{"compound": "trigonal SiO2 (silica)", "space_group": "P3_121", "system": "at 9 GPa", "method": "BKS (force field)", "volume [Å³ per atom]": 10.9, "measured": "SiO2 (P3221) at ambient pressure: volume 13.03 Å³/atom (diffraction)"}
{"compound": "rhombohedral Pd4Sn3Si", "space_group": "R3", "method": "PBEsol", "remark": "doubtful: it includes the strain energy of another functional's geometry", "formation energy [eV per atom]": -0.41}
{"compound": "monoclinic ZrSi5N8", "space_group": "Pm", "method": "GFN1-xTB (tight binding)", "remark": "doubtful", "mean electron effective mass [electron masses]": 4.71}
{"compound": "2H-tungsten ditelluride", "space_group": "P6_3/mmc", "system": "-1.5% biaxial strain in the (0001) plane", "method": "PBE", "calculated band gap [eV]": 0.87, "measured": "WTe2 (1T', 6-layer polytype): band gap 0.06 eV (quantum spin Hall monolayer on bilayer graphene/6H-SiC, scanning tunneling spectroscopy)"}
{"compound": "tetragonal AgInTe2 (silver indium telluride)", "space_group": "P-4m2", "method": "PBEsol+D3", "volume [Å³ per atom]": 32.6, "measured": "AgInTe2 (I-42d): volume 33.02 Å³/atom (diffraction)"}
{"compound": "monoclinic TiSi2O6", "space_group": "C2", "system": "-0.5% biaxial strain in the (100) plane", "method": "r²SCAN", "calculated band gap [eV]": 4.74}
{"compound": "rhombohedral Hf2Zr3O10", "space_group": "R-3m", "method": "SevenNet-l3i5+D3(BJ) (machine-learned potential)", "bulk modulus [GPa]": 243}
{"compound": "MgZnO2", "space_group": "P3m1", "method": "LDA", "volume [Å³ per atom]": 11.5}
{"compound": "hexagonal Pt2SSe", "space_group": "P-6m2", "system": "on the lattice of Ni2SSe", "method": "MACE-MPA-0 (machine-learned potential)", "remark": "without LO-TO splitting", "highest zone-center phonon frequency [cm⁻¹]": 274}
{"compound": "CdZn4O5", "space_group": "R3m", "method": "SevenNet-0 (machine-learned potential)", "elastic constant C44 [GPa]": 24.42, "Poisson's ratio (Hill average)": 0.383, "longitudinal speed of sound in a polycrystal [km/s]": 5.314, "transverse speed of sound in a polycrystal [km/s]": 2.318, "elastic Debye temperature [K]": 329.3}
{"compound": "tetragonal Cd2SiO4 (cadmium orthosilicate)", "space_group": "I4/mmm", "system": "on the lattice of Ca2SiO4", "method": "PBE", "remark": "without LO-TO splitting", "highest zone-center phonon frequency [cm⁻¹]": 688}
{"compound": "PrBi2O4Br", "space_group": "P4/mmm", "method": "MACE-MPA-0 (machine-learned potential)", "formation energy [eV per atom]": -2.10}
{"compound": "orthorhombic Si5C7", "space_group": "Amm2", "system": "at 1.5 GPa", "method": "rev-vdW-DF2", "volume [Å³ per atom]": 12.4}
{"compound": "ZrNF", "space_group": "F-43m", "method": "PET-MAD-S 1.6 (machine-learned potential)", "volume [Å³ per atom]": 11.5}
{"compound": "monoclinic Nb3Pt3SnGeSi2", "space_group": "Pm", "method": "PET-OMat-S (machine-learned potential)", "remark": "doubtful: it relaxed to a cell whose proportions differ from the given one's by over 8%; without LO-TO splitting", "highest zone-center phonon frequency [cm⁻¹]": 410}
{"compound": "Rb4PtPdF12", "space_group": "R-3m", "method": "SCAN", "mean electron effective mass [electron masses]": 5.28}
{"compound": "monoclinic In2Ga3As5", "space_group": "C2", "system": "-1.2% uniaxial strain along [100]", "method": "PBEsol", "energy relative to the unstrained cell [meV/atom]": 0.923, "uniaxial stress, positive in tension [GPa]": -0.942}
{"compound": "tetragonal La3Sc3In2C2", "space_group": "P-4m2", "method": "PBEsol", "density [g/cm³]": 5.900, "mean distance to the nearest neighbour [Å]": 2.556, "lattice constant a [Å]": 4.805, "lattice constant c [Å]": 9.818, "mean distance from the In site to its 12 nearest neighbours [Å]": 3.424}
{"compound": "trigonal Sn4S7Se", "space_group": "P3m1", "system": "+4.5% uniaxial strain along [0001], other dimensions held", "method": "r2SCAN+D3(BJ)", "calculated smallest direct gap [eV]": 1.403}
{"compound": "TiW3", "space_group": "P2/m", "system": "-1.5% uniaxial strain along [001]", "method": "PET-MAD-S 1.6 (machine-learned potential)", "energy relative to the unstrained cell [meV/atom]": 2.824, "uniaxial stress, positive in tension [GPa]": -3.760}
{"compound": "cubic Mg3ZnO4", "space_group": "Pm-3m", "system": "-1% biaxial strain in the (001) plane", "method": "PBE", "calculated band gap [eV]": 2.12}
{"compound": "beta-germanium nitride", "space_group": "P6_3/m", "method": "PBE", "calculated band gap [eV]": 1.73}
{"compound": "PdFeCoNi", "space_group": "Pmm2", "method": "MACE-MPA-0 (machine-learned potential)", "volume [Å³ per atom]": 12.5}
{"compound": "tetragonal GdTl9Te6", "space_group": "I4/m", "method": "PBE+U", "volume [Å³ per atom]": 34.4}
{"compound": "trigonal CdGeN2 (cadmium germanium nitride)", "space_group": "P3m1", "system": "+3% biaxial strain in the (10-10) plane, other dimensions held", "method": "PBEsol", "density of states at the Fermi level [states/eV per atom]": 0.135, "energy relative to the unstrained cell [meV/atom]": 22.32, "mean in-plane stress, positive in tension [GPa]": 8.290}
{"compound": "tetragonal perovskite SZO", "system": "-1.6% uniaxial strain along [001]", "method": "HSE06@PBE", "calculated band gap [eV]": 5.53}
{"compound": "monoclinic NbSnS4", "space_group": "P2/m", "method": "rVV10", "density of states within about 0.4 eV of the Fermi level [states/eV per atom]": 0.356}
{"compound": "trigonal Zr2S3Se", "space_group": "P3m1", "method": "GLLB-SC", "mean electron effective mass [electron masses]": 0.62}
{"compound": "TiSi", "space_group": "Cmmm", "system": "+1% biaxial strain in the (010) plane, other dimensions held", "method": "PBE", "remark": "without LO-TO splitting", "highest zone-center phonon frequency [cm⁻¹]": 336}
{"compound": "trigonal Ti6CN5", "space_group": "P-3m1", "system": "on the lattice of Hf6CN5", "method": "WC", "density of states within about 0.4 eV of the Fermi level [states/eV per atom]": 0.504}
{"compound": "C1b NiMnSb", "method": "r²SCAN", "volume [Å³ per atom]": 17.0, "measured": "volume 17.35 Å³/atom (diffraction)"}
{"compound": "rhombohedral HfNb3O8", "space_group": "R-3m", "method": "PBEsol", "volume [Å³ per atom]": 10.2}